ordered MoS<sub>0.25</sub>Se<sub>0.25</sub>Te<sub>1.5</sub> (Pm), two-dimensional crystal, 1L by DFT-LDA → D(E) averaged from about 0.2 eV below to about 0.2 eV above E$_{F}$ 0.323 states/eV per atom
MgRuSn$_{4}$ (I4/mcm, tetragonal), neutral ruthenium vacancy, 24-atom cell, chemical potentials of the pure elements by DFT (PBE) → formation energy 2.0 eV
BiO$_{3}$Ru (R3c, rhombohedral) by PET-OMat-S (machine-learned potential) → atomic volume 12 Å³ per atom
BrCdNZn (R3m, rhombohedral) by DFT (PBE) → unit-cell parameter a 3.506 Å, unit-cell parameter c 20.00 Å, density 6.358 g/cm^3, average distance from each atom to its closest neighbor 2.393 Å, smallest interatomic separation 2.111 Å
α-iron, neutral hydrogen interstitial, 32-atom cell, chemical potentials of the pure elements by r2SCAN+rVV10 (remark: doubtful: it includes the strain energy of another functional's geometry) → formation energy 0.2 eV
Al$_{5}$As$_{6}$Ga$_{2}$P (Cm, monoclinic) by PET-OMAD-S (machine-learned potential) → atomic volume 22 Å³ per atom
Mo2SSe3 (P3m1) by HSEsol → theoretical largest eigenvalue gap in the neighborhood of the Fermi level 1.151 eV, theoretical ε(lowest unoccupied) − ε(highest occupied) 1.151 eV
hafnium titanate (Pmma, orthorhombic), nitrogen substituting for oxygen (next to 3 Hf), 12.5% N doping by DFT (PBE) → net μ$_{spin}$ per cell 1 μB, maximum local spin moment 0.625 μB
manganese aluminum germanide, slab cut parallel to the (100) plane, about 8 Å thick, with chromium in place of the outermost manganese by DFT (PBEsol) → D(E) averaged from about 0.2 eV below to about 0.2 eV above E$_{F}$ 0.545 states/eV per atom, spin polarization near E$_{F}$ -3.03 %, maximum local spin moment 2.237 μB
PtSe$_{4}$Sn (P2/m, monoclinic) by r2SCAN+rVV10 → D(E) averaged from about 0.4 eV below to about 0.4 eV above E$_{F}$ 0.091 states/eV per atom
MoSe$_{4}$Sn (P$\bar{6}$m2, hexagonal), phosphorus substituting for selenium (next to 3 Mo), 1 out of 16 by rev-vdW-DF2 → unit-cell parameter a 3.543 Å, unit-cell parameter c 12.36 Å, average distance from the dopant site to its 3 nearest neighbors 2.465 Å, volume change per atom -2.203 %
C$_{2}$N$_{4}$Nb$_{5}$Ta (P1, triclinic), neutral niobium vacancy (site 3 of 5), 24-atom cell, chemical potentials of the pure elements by MACE-MPA-0 (machine-learned potential) → formation energy 1.8 eV
Cd$_{2}$S$_{3}$Zn (P3m1, trigonal), manganese substituting for zinc, 1 out of 4 by rev-vdW-DF2 (remark: doubtful: it includes the strain energy of another functional's geometry) → substitution energy E$_{sub}$ 0.6 eV
Mo$_{3}$S$_{8}$W (Pmm2, orthorhombic), neutral sulfur vacancy (site 4 of 4), 24-atom supercell by PBE+D3(BJ) → average nearest-neighbor outward relaxation at the defect site -0.031 Å, maximum host-atom displacement 0.041 Å
PdSSe (P2$_{1}$3, cubic) by SevenNet-0 (machine-learned potential) (remark: doubtful: the cell and its end members may not have kept one structure) → PdSe$_{2}$–PdS$_{2}$ mixing energy (Pa$\bar{3}$ endmembers as reference) 4.523 meV atom⁻¹
ZrTi4N5 (I4/m), neutral O interstitial, 30-atom cell by DFT (PBEsol) → maximum host-atom displacement 0.392 Å
L12 FePd3 (Pm-3m), (111) surface, 8.8 Å film by DFT (PBE) (remark: doubtful: it includes the strain energy of another functional's geometry) → surface energy per unit area 1.4 J m-2
CaH$_{3}$Ni (R$\bar{3}$m, rhombohedral) by DFT-LDA → D(E) averaged from about 0.4 eV below to about 0.4 eV above E$_{F}$ 0.169 states/eV per atom
Pd$_{2}$Si$_{2}$Th, slab cut parallel to the (100) plane, thickness ≈ 10 Å by r2SCAN meta-GGA → D(E) averaged from about 0.2 eV below to about 0.2 eV above E$_{F}$ 0.623 states/eV per atom
lanthanum yttrium oxide (Cm, monoclinic), neutral lanthanum vacancy, 30-atom simulation cell, +4.5% equibiaxial strain parallel to (10$\bar{1}$0) by DFT (PBE) → net μ$_{spin}$ per cell 2.999 μB, maximum local spin moment 0.383 μB
Ba$_{7}$S$_{12}$SrZn$_{4}$ (Pm, monoclinic) by DFT-LDA (remark: doubtful: it includes the strain energy of another functional's geometry) → Sr$_{2}$ZnS$_{3}$–Ba$_{2}$ZnS$_{3}$ mixing energy (Pnma endmembers as reference) -0.410 meV atom⁻¹
Al$_{5}$Ba$_{5}$Pb (P$\bar{6}$m2, hexagonal), neutral native lead interstitial, 33-atom cell, chemical potentials of the pure elements by PBE+D3(BJ) (remark: doubtful: it includes the strain energy of another functional's geometry) → formation energy 0.7 eV
MoN$_{2}$W (Pmm2, orthorhombic), zirconium substituting for tungsten, 1 out of 8 by optB88-vdW → D(E) averaged from about 0.4 eV below to about 0.4 eV above E$_{F}$ 0.509 states/eV per atom
H4CdZnO4 (P2/m) by r2SCAN+D3(BJ) → atomic volume 9 Å³ per atom
BiBr$_{2}$O$_{2}$Sb, 2D slab by rSCAN → E$_{vac}$ − E$_{VBM}$ 7.1 eV
AlBNP (Pmc2$_{1}$, orthorhombic) by DFT (PBEsol) → formation enthalpy -0.6 eV/atom
γ-molybdenum monocarbide (11$\bar{2}$0), t$_{film}$ = 4.4 Å by r2SCAN meta-GGA → work function φ 4.2 eV [measured: MoC (phase not stated): work function = 3.8 eV]
wurtzite gallium arsenide by DFT (PBE) → unit-cell parameter a 4.066 Å, unit-cell parameter c 6.699 Å, density 5.008 g/cm^3, average distance from each atom to its closest neighbor 2.494 Å, smallest interatomic separation 2.494 Å [measured: a = 3.989, c = 6.564 Å (powder); GaAs (zincblende, F-43m): density = 5.32 g/cm³ (300 K)]
chromium(II) bromide (C2/m, monoclinic), 2D slab, layer count 4 by DFT-LDA (remark: not the ground state) → maximum local spin moment 3.907 μB
Ge$_{2}$O$_{6}$Sn (C2, monoclinic) by DFT (PBEsol) → electron effective mass 0.38 mₑ
Al$_{2}$AsGa$_{2}$P$_{3}$ (Fmm2, orthorhombic) by r2SCAN meta-GGA → density 3.573 g/cm^3, average distance from each atom to its closest neighbor 2.377 Å, unit-cell parameter a 7.804 Å, b 7.805 Å, unit-cell parameter c 11.03 Å, average distance from As to its 4 nearest neighbors 2.439 Å
BiLa$_{2}$Sb (R$\bar{3}$m, rhombohedral) by DFT (PBEsol) → unit-cell parameter a 4.597 Å, unit-cell parameter c 22.52 Å, density 7.353 g/cm^3, average distance from each atom to its closest neighbor 3.241 Å, smallest interatomic separation 3.231 Å